Simulation summary

Formula, Symmetry, System, Functional, Remark, Result, measured
KF, Fm-3m, "(001) surface, 21.2 Å film", revTPSS, -, calculated lowest direct band-gap energy E_dir 5.486 eV, bulk KF (Fm-3m): band gap = 10.8 eV
ordered W₀.₅Mo₀.₅Te₂, "Pmmn, No. 59", -, optB88-vdW, -, volume 27.4 Å^3/atom, -
β-NaAlO₂(010) surface, -, 10.6 Å film, PBEsol, doubtful: it includes the strain energy of another functional's geometry, surface energy γ 1.46 J/m², -
cubic WO₃, -, "neutral interstitial hydrogen atom (Hᵢ), 32-atom cell", LDA, -, net μ_spin per cell 0.918 μB; largest local spin magnetic moment μ_spin 0.218 μB, -
MgCd₂Zn₃O₆, "P31m, No. 157", -, MACE-MPA-0 (machine-learned potential), -, G_Hill 29.68 GPa; aggregate Young's modulus Y (VRH) 81.47 GPa; maximum phonon frequency at Γ (simulation cell) 531.8 cm^-1; mixing energy relative to CdZnO₂ and MgZnO₂ in the P3m1 structure -5.048 meV per atom; νH 0.372; longitudinal wave speed cL in a polycrystal 5.184 km s⁻¹, -
TaTiSi₂(010) surface, "Pmc2₁, No. 26", 5.0 Å film, PBEsol, -, workfunction 4.49 eV, -
AgCrTe₂(112̄0) surface, "P3̄m1, No. 164", 8.3 Å film, AM05, -, net spin moment 0.75 μB/atom, -
Ti₇NbN₈, "C2/m, No. 12", "neutral titanium vacancy (V_Ti) (site 2 of 4), 32-atom cell, from the pure elements", r2SCAN, doubtful: it includes the strain energy of another functional's geometry, defect formation enthalpy ΔHf 3.19 eV, -
TiNb₃, "Fm3̄m, No. 225", -, MACE-MPA-0 (machine-learned potential), -, volume 18.0 Å^3/atom, -
RuO2, P42/mnm, "neutral Ru vacancy, under +1% of biaxial strain in the (001) plane, 24-atom cell, Ru-rich", PET-OMAD-S (machine-learned potential), -, defect formation enthalpy ΔHf 3.20 eV, -
β-Ga2O3, C2/m, -, LDA, -, calculated band gap Eg 1.78 eV, band gap = 4.66 eV
ordered CrMo₀.₅W₀.₅N₂, "P2/m, No. 10", -, PBEsol, -, "near-Fermi-level density of states (DOS, window half-width ≈ 0.4 eV) 0.642 states/eV per atom; mixing energy relative to CrMoN₂ and CrWN₂ in the P3̄m1 structure -2.431 meV per atom", -